DFT results

RhTaTe4 [C2/m, #12] by r2SCAN+rVV10 -> net spin moment 0.00 Bohr magnetons per atom
Ra2Cu3O4Br2 [I4/mmm, #139] by rev-vdW-DF2 (remark: the magnetic order is undecided) -> net spin moment 0.06 Bohr magnetons per atom
Rh2BeAl [Cmmm] by r2SCAN meta-GGA -> volume per atom 11.9 Å3/atom
CsPaF6 [P-31c, #163] by r2SCAN+rVV10 -> density 4.60 g/cm^3, energy relative to competing phases 88 meV per atom, cohesive energy per atom 5.45 eV per atom
InTh2Te6 [Immm, #71] by r2SCAN+rVV10 -> density 7.03 g/cm^3, energy relative to competing phases 51 meV per atom, cohesive energy per atom 4.43 eV per atom, density of states at the Fermi level 0.09 per eV per atom
alpha-SrGeO3 by r2SCAN meta-GGA -> ΔE_f -2.52 eV per atom
ZrTiS2 [P-6m2] by r2SCAN meta-GGA -> modulus of rigidity 97 GPa, Young's modulus of elasticity 237 GPa
Zn3MnO4 [P3m1, #156] by HSE06+D3 -> net spin moment 0.00 Bohr magnetons per atom
K2Mn3Br8 [R-3m, #166] by PBEsol+DMFT at 600 K -> magnetic-ion contribution to the states at the poorer edge of that gap 0.0 %
zinc-blende CdTe [F-43m, #216] by DFT (PBE) -> calculated band-gap energy 0.59 eV; vs experimental value: band gap 1.5 eV (zinc blende)
ClF3 [P-1, #2] by r2SCAN+rVV10 -> volume per atom 14.2 Å3/atom; vs experimental value: ClF3 (P21/c): volume 16.09 Å³/atom (diffraction)
trevorite (NiFe2O4) by r2SCAN+U -> volume per atom 10.8 Å3/atom
RbKO [P4/nmm] by r2SCAN meta-GGA -> net spin moment 0.00 Bohr magnetons per atom
KAuS [Cmcm, #63] by GW (G0W0@HSE06) -> calculated band-gap energy 3.86 eV
Ba2Ni3F15 [P1] by r2SCAN+U -> density 4.66 g/cm^3, energy relative to competing phases 51 meV per atom
Mg3W2Cl12 [P-31m, #162] by r2SCAN+rVV10 -> density 3.65 g/cm^3, cohesive energy per atom 3.84 eV per atom
MnPt2Zn [P4/mmm, #123] by r2SCAN meta-GGA -> modulus of rigidity 71.3 GPa, Young's modulus of elasticity 190 GPa
SrPtSi3 [I4mm] by r2SCAN meta-GGA -> density 6.59 g/cm^3, energy relative to competing phases -33 meV per atom, cohesive energy per atom 4.99 eV per atom, density of states at the Fermi level 0.30 per eV per atom
NaCuNiF6 [Pc, #7], transition: Curie by PBE+U linear response, mean field -> mean-field Curie temperature from linear-response theory 679 K
CsAuTe [Cmcm, #63] by DFT (PBE) -> volume per atom 45.9 Å3/atom; vs experimental value: CsAuTe (Pmma): volume 39.55 Å³/atom (diffraction)
Cr4Si2N7 [P-3m1, #164] by r2SCAN meta-GGA -> volume per atom 9.6 Å3/atom
AgPbI3 [C2/m, #12] by r2SCAN+rVV10 -> volume per atom 38.9 Å3/atom
SrMnFe3As3 [P4/nmm, #129] by DFT (PBE) -> largest local moment 3.38 μ_B, magnetisation μ_0M 0.00 T, abs(P(E_F)) 0.0 %, ferromagnetic stabilization energy relative to the lowest competing magnetic order -33 meV per magnetic atom
Fr2CsTe2 [R-3m, #166] by r2SCAN meta-GGA -> ΔE_f -1.10 eV per atom